Calculated properties

Ga₂InAs₃ [Pmm2, No. 25], As_In⁰, 24-atom simulation cell by HSE06 -> computed widest DOS gap near the Fermi level EF 0.243 eV, computed occupied-unoccupied gap 0.243 eV, net spin magnetisation per cell 0.000 μB, largest local magnetic moment (spin contribution) 0.000 μB
CdCu₂GeSTe₃ [Cm, No. 8], Br_Te (site 1 of 2), 1/12 substitution by GAM -> computed widest DOS gap near the Fermi level EF 0.324 eV, computed occupied-unoccupied gap 0.000 eV
Ga₃InSe₄ [Pmm2, No. 25], Ga_In⁰, 32-atom simulation cell by HSEsol -> computed widest DOS gap near the Fermi level EF 1.031 eV, computed occupied-unoccupied gap 1.031 eV
ZnCdMg₄O₆ [C2/m, No. 12], Zn_Mg⁰ (site 1 of 2), 24-atom simulation cell by DD-PBE0 -> computed widest DOS gap near the Fermi level EF 4.669 eV, computed occupied-unoccupied gap 4.669 eV
ZnMg₃O₄ [P4̄3m, No. 215] by PBEsol -> computed widest DOS gap near the Fermi level EF 2.656 eV, computed occupied-unoccupied gap 2.656 eV
wurtzite-derived MgGeN₂, Si_N (site 2 of 2), 1/16 substitution by rMS-RPBEl -> computed widest DOS gap near the Fermi level EF 0.801 eV, computed occupied-unoccupied gap 0.801 eV; vs expt.: MgGeN2 (Pna21): band gap = 4.28 eV (film, optical transmittance)
ilmenite-type SnCaO₃, Fe_Sn, 1/8 substitution by DD-r2SCANH (remark: doubtful) -> computed widest DOS gap near the Fermi level EF 3.726 eV; vs expt.: undoped SnCaO3 (R-3): band gap = 4.4 eV (powder, optical absorption)
double perovskite AuAgCs₂Cl₆ [I4/mmm, No. 139], I_Cl (next to 1 Ag), 1/24 substitution by PBEsol -> computed widest DOS gap near the Fermi level EF 1.505 eV, computed occupied-unoccupied gap 0.549 eV
InHS [P1̄, No. 2], As_S, 1/8 substitution by HSE06+D3(BJ) -> computed widest DOS gap near the Fermi level EF 1.103 eV, computed occupied-unoccupied gap 0.635 eV, net spin magnetisation per cell 1 μB, largest local magnetic moment (spin contribution) 0.341 μB
In₃Sc₂YN₆ [Pmmm, No. 47], S_N (next to 4 In and 2 Sc), 1/24 substitution by r2SCAN -> computed widest DOS gap near the Fermi level EF 0.504 eV, computed occupied-unoccupied gap 0.000 eV
2H-CuYO₂, Sb_Y, 1/8 substitution by TPSSh -> computed widest DOS gap near the Fermi level EF 3.073 eV, computed occupied-unoccupied gap 3.073 eV; vs expt.: undoped CuYO2 (phase not stated): optical gap = 3.5 eV
γ-TeO2 [P212121], P substituting for O (next to 1 Te), 12.5% P by r2SCAN -> computed widest DOS gap near the Fermi level EF 1.000 eV, computed occupied-unoccupied gap 0.723 eV; vs expt.: undoped TeO2 (α, P41212): optical gap = 3.75 eV
Zn₈CS₇ [Cm, No. 8], near configuration by HSE06 -> computed widest DOS gap near the Fermi level EF 2.559 eV, computed occupied-unoccupied gap 0.000 eV
Ta2VO6 [P42/mnm], Au substituting for Ta, 1 in 8 by HSE03 (remark: not the ground state; doubtful: the cell isn't fully relaxed) -> computed widest DOS gap near the Fermi level EF 1.170 eV, computed occupied-unoccupied gap 1.170 eV, net spin magnetisation per cell 8 μB, largest local magnetic moment (spin contribution) 1.658 μB
Zn₂IrTa [F4̄3m, No. 216] by HSEsol -> computed widest DOS gap near the Fermi level EF 0.452 eV, computed occupied-unoccupied gap 0.452 eV
Ge [P3̄m1, No. 164] by B3LYP (remark: doubtful: the run may have ended in a false, metastable or unconverged electronic or spin state) -> computed widest DOS gap near the Fermi level EF 0.434 eV, computed occupied-unoccupied gap 0.434 eV
Ga₃NP₂ [I4̄m2, No. 119] by WC -> computed widest DOS gap near the Fermi level EF 0.267 eV, computed occupied-unoccupied gap 0.267 eV
Zn₃Cd₃S₄Se₂ [P4̄m2, No. 115] by r2SCAN+D3(BJ)-ATM -> computed widest DOS gap near the Fermi level EF 1.671 eV, computed occupied-unoccupied gap 1.671 eV
Ag₂Ba₂SeTeF₂ [P4mm, No. 99], Ag_Se⁰, 32-atom simulation cell by HSE06 (remark: doubtful) -> computed widest DOS gap near the Fermi level EF 1.559 eV, net spin magnetisation per cell 1 μB
Ge5S2Se2Te [Cm], neutral Te-on-Se antisite (site 2 of 2), 30-atom cell by rVV10 -> computed widest DOS gap near the Fermi level EF 0.266 eV, computed occupied-unoccupied gap 0.266 eV
chalcopyrite MgSiAs₂ [I4̄2d, No. 122] by LDA -> computed widest DOS gap near the Fermi level EF 1.430 eV, computed occupied-unoccupied gap 1.430 eV; vs expt.: band gap = 1.83 eV
Al₇P₅Sb₂ [Cm, No. 8] by HSE06 -> computed widest DOS gap near the Fermi level EF 0.779 eV, computed occupied-unoccupied gap 0.779 eV
Cd₆S₂SeTe₃ [P3m1, No. 156] by HSE06 -> computed widest DOS gap near the Fermi level EF 0.944 eV, computed occupied-unoccupied gap 0.944 eV
Ge₂O₃, S_O in a sheet, 1/18 substitution by HSE06 -> computed widest DOS gap near the Fermi level EF 4.587 eV, computed occupied-unoccupied gap 4.587 eV